DFT results

With SevenNet-l3i5 (machine-learned potential), we obtain for Ba₂ZrPbO₆ (#123) (remark: without LO-TO splitting) a top optical phonon of 697 cm-1.
Calculations on zincblende Si₀.₅Ge₀.₅ with SCAN yield a shear modulus (Hill average) of 63.20 GPa, a Young's modulus (Hill average) of 152.1 GPa, an elastic constant C11 of 148.0 GPa, an elastic constant C12 of 54.06 GPa and an elastic constant C44 of 77.09 GPa.
With GFN1-xTB (tight binding), we obtain for ordered Sn₀.₅Ge₀.₅C₇ (#115) (-0.5% (001) biaxial strain) an energy relative to the unstrained cell of 0.765 meV/atom and a mean in-plane stress, positive in tension of -3.359 GPa.
With revPBE, we obtain for Ag₂YInTe₄ (#82) a mean electron mass of 0.22 m_e.
Calculations on ordered Ca₀.₅Sr₀.₅HfO₃ (#25) with PBE yield a bulk modulus of 135 GPa.
With LDA, we obtain for VReS2Te2 (P-6m2) (at 1 GPa) (remark: doubtful: the smearing may have much effect on the result) a density of states within about 0.2 eV of the Fermi level of 1.019 states/eV per atom and a largest spin moment on one atom of 0.000 μB.
With r2SCAN, we obtain for ordered Ge₀.₂Si₀.₈C (#119) a volume of 10.7 Å³/atom.
With PBE, we obtain for NaLaTi₂O₆ (#38) (remark: doubtful: it includes the strain energy of another functional's geometry) an energy of formation of -3.02 eV/atom.
Calculations on ordered Ge₀.₂₅Si₀.₇₅ (#156) (+3% (0001) biaxial strain) with PBE (remark: without LO-TO splitting) yield a top optical phonon of 456 cm-1. Experiment gives Ge0.25Si0.75 (diamond-type random alloy, Fd-3m) a highest zone-centre phonon of 502 cm⁻¹ (film, 300 K, Raman scattering).
With LDA, we obtain for Zr12MnCoTe4 (P-62m) (+3% biaxial strain in the (0001) plane, other dimensions held) a density of states within about 0.4 eV of the Fermi level of 0.819 states/eV per atom, an energy relative to the unstrained cell of 32.56 meV/atom and a mean in-plane stress, positive in tension of 8.113 GPa.
With PBEsol, we obtain for AuCu3-type LaSn₃ (remark: doubtful) a mean Fermi velocity of 6.288 10⁵ m/s.
With HSE06@PBE, we obtain for a 2D slab of ZnAl₂S₄ a theoretical smallest direct gap of 2.849 eV.